[r2SCAN meta-GGA] orthorhombic In3Ga3PSb5 [#25]: volume = 24.4 Å³ per atom
[PET-OMat-S (machine-learned potential)] tetragonal Sr6CTeCl6 [#123]: volume = 32.2 Å³ per atom
[r2SCAN meta-GGA] tetragonal Mg2Ni8ZnAu [#115]: volume = 12.4 Å³ per atom
[DFT (PBEsol)] orthorhombic Sr2Rh2Fe [#71] (remark: not the ground state): volume = 21.4 Å³ per atom
[DFT (PBEsol)] tetragonal LiFeO2 [#141], all spins aligned parallel: volume = 8.1 Å³ per atom
[DFT (PBEsol)] Pt3Ni [P4/mmm], +0.8% uniaxial strain along [001]: volume = 14.0 Å³ per atom
[r2SCAN meta-GGA] cubic Hf4NiPd7Al4 [#215]: volume = 16.0 Å³ per atom
[r2SCAN+rVV10] tetragonal LaCoGe [#109]: volume = 20.6 Å³ per atom [measured: LaCoGe (P4/nmm): volume 20.60 Å³/atom (diffraction)]
[r2SCAN meta-GGA] Yb2O2S [P-3m1], at 6 GPa: volume = 14.7 Å³ per atom
[HISS] Pd2CuGa [P4/mmm], +1.6% biaxial strain in the (001) plane: volume = 13.9 Å³ per atom
[EAM (force field)] orthorhombic Fe5Ni6Al [#71]: volume = 11.7 Å³ per atom
[BEEF-vdW] monoclinic Ag2HgSiS3Se [#8]: volume = 24.5 Å³ per atom
[MACE-MPA-0 (machine-learned potential)] monoclinic Ag2Sb2MnSe6 [#5], C2 chemical order, 44% hetero-pairs: volume = 24.7 Å³ per atom
[DFT (PBEsol)] rhombohedral Al7P4As3 [#160]: volume = 21.5 Å³ per atom
[MACE-MPA-0 (machine-learned potential)] tetragonal InSbTe2 [#123]: volume = 32.0 Å³ per atom
[DFT (PBEsol)] cubic Lu3InC [#221], under biaxial strain of +1.6% in the (110) plane: volume = 21.6 Å³ per atom
[DFT (PBEsol)] orthorhombic Au7Cu [#69]: volume = 16.4 Å³ per atom
[DFT (PBEsol)] Mn4P2O9 [Pnma]: volume = 12.7 Å³ per atom
[PET-OMat-S (machine-learned potential)] tetragonal Ta5Cr3 [#123]: volume = 15.7 Å³ per atom
[DFT (PBEsol)] Re4Fe7RhSi4 [P-43m]: volume = 12.0 Å³ per atom
[PET-OMAD-S (machine-learned potential)] monoclinic Pb5HgSe6 [#12], under biaxial strain of +0.75% in the (001) plane: volume = 27.6 Å³ per atom
[PET-OMat-S (machine-learned potential)] tetragonal MgScIn6 [#123]: volume = 24.2 Å³ per atom
[LAK] post-perovskite MgGeO3, under biaxial strain of -1% in the (001) plane: volume = 9.1 Å³ per atom [measured: unstrained MgGeO3 (C2/c): volume 10.88 Å³/atom (293 K, diffraction)]
[HSE06 hybrid DFT] monoclinic Sn3Pb3S2Te4 [#6], -1% uniaxial strain parallel to [100]: volume = 31.1 Å³ per atom
[r2SCAN meta-GGA] orthorhombic Mg2PN3 [#36], +0.75% uniaxial strain parallel to [001]: volume = 10.8 Å³ per atom [measured: unstrained Mg2PN3 (Cmc21): volume 10.87 Å³/atom (diffraction)]
[DFT-LDA] C3H9In [P42/n], at 1.5 GPa: volume = 8.2 Å³ per atom [measured: C3H9In (P42/n) at ambient pressure: volume 10.27 Å³/atom (100 K, diffraction)]
[DFT (PBEsol)] monoclinic AgHfBi2Te4 [#10], pressurized to 2 GPa: volume = 27.6 Å³ per atom
[HSE06 hybrid DFT] CaZnCdSO6 [R3] (remark: doubtful: the cells may differ in a second way, such as a distortion that only some of them made, so their differences needn't come from the stated change): volume = 10.7 Å³ per atom
[BEEF-vdW] trigonal Mg2Hg6S5Se3 [#156], under biaxial strain of -2.4% in the (11-20) plane: volume = 27.5 Å³ per atom
[DFT-LDA] C4HClN2S2 [P21/c], at 1 GPa: volume = 13.8 Å³ per atom [measured: C4HClN2S2 (P21/c) at ambient pressure: volume 16.40 Å³/atom (100 K, diffraction)]
[r2SCAN meta-GGA] orthorhombic Bi2WO6 [#41], under biaxial strain of -2% in the (100) plane: volume = 13.5 Å³ per atom [measured: unstrained Bi2WO6 (Pca21): volume 13.55 Å³/atom (diffraction)]
[MACE-MPA-0 (machine-learned potential)] rhombohedral ZnCoCr3AlSe8 [#160] (remark: not the ground state): volume = 20.8 Å³ per atom